[TASK] sphalerite-type cadmium telluride, uniaxial strain ε = +0.8% along [110]: computed minimum direct band gap = 1.875 eV [expt.: unstrained CdTe (β, F-43m): band gap 1.44 eV (300 K)]
[r2SCAN] HfAgPO₅ (C2/c): static relative permittivity = 15.6
[r2SCAN+rVV10] WTe2 (R3m): density ρ = 9.381 g/cm³, mean NN distance = 2.723 Å, cell parameter a = 3.543 Å, lattice constant c = 21.45 Å, average nearest-neighbor distance at the 3-coordinate Te site = 2.723 Å [expt.: WTe2 (orthorhombic, Pmn21): density 9.43 g/cm³ (298 K)]
[PBEsol] MgBeSe₂ (magnesium beryllium selenide) (I4̄2d): static relative permittivity = 8.1
[PBEsol+D3(BJ)] zinc cyanamide (R3̄m): volume = 10.3 Å³/atom [expt.: ZnCN2 (I-42d): volume 13.16 Å³/atom (293 K, diffraction)]
[TM] orthorhombic palladium monosilicide, (001)-plane biaxial strain: -3%: density of electronic states g(E) within roughly 0.2 eV on either side of the Fermi level = 0.308 states/eV per atom, E_strained − E_unstrained = 18.40 meV/atom, average in-plane normal stress (+ tensile, − compressive) = -6.908 GPa
[evGW0@PBEsol] Rb₄Li₂BiSb (rubidium lithium bismuth antimonide) (Amm2), uniaxial strain ε = +3% along [001]: computed electronic band gap = 1.13 eV
[MACE-MPA-0 (machine-learned potential)] intermetallic CoRh₂Zn (Cmmm), at the lattice parameters of IrRh₂Zn: lowest ω_opt(Γ) (< 0 if imaginary) = 55.83 cm^-1
[PBEsol] MgZnHg₂S₄ (magnesium zinc mercury sulfide) (I4̄2m) (remark: doubtful): mean high-frequency relative permittivity = 7.299, n∞ (orientational average) = 2.702
[revPBE0] half-Heusler NbRuSb (F-43m): computed minimum direct band gap = 2.979 eV
[r2SCAN+SOC] intermetallic SrZn₂MgGa (I4mm) (remark: doubtful: it includes the strain energy of another functional's geometry): heat of formation = -0.22 eV per atom
[PBEsol] intermetallic MgScCu (I4mm): density of electronic states g(E) within roughly 0.2 eV on either side of the Fermi level = 0.749 states/eV per atom, average Fermi velocity = 4.495 10⁵ m/s, shear modulus (VRH average) = 38.06 GPa, VRH Young's modulus = 94.96 GPa, C11 = 104.7 GPa, C12 = 36.94 GPa
[HISS] Al₇P₅Sb₂ (R3m): volume = 22.6 Å³/atom
[r2SCAN] hafnium silicate (P4/nbm): density ρ = 7.792 g/cm³, mean NN distance = 1.749 Å, cell parameter a = 5.064 Å, lattice constant c = 4.498 Å, average nearest-neighbor distance at the 6-coordinate Hf site = 2.196 Å [expt.: HfSiO4 (phase not stated): density 6.97 g/cm³]
[SG4] Ca3Mg3Ge2O2 (Fmm2): computed electronic band gap = 0.00 eV
[PBEsol+DMFT] intermetallic Sc₃CoIn₂ (P4/mmm), (110)-plane biaxial strain: +2.4%, cell clamped out of plane: largest lasting magnetic moment of any d shell in the paramagnetic regime = 0.515 μB, largest instantaneous d-shell moment m_inst = 1.496 μB, mass enhancement factor = 1.328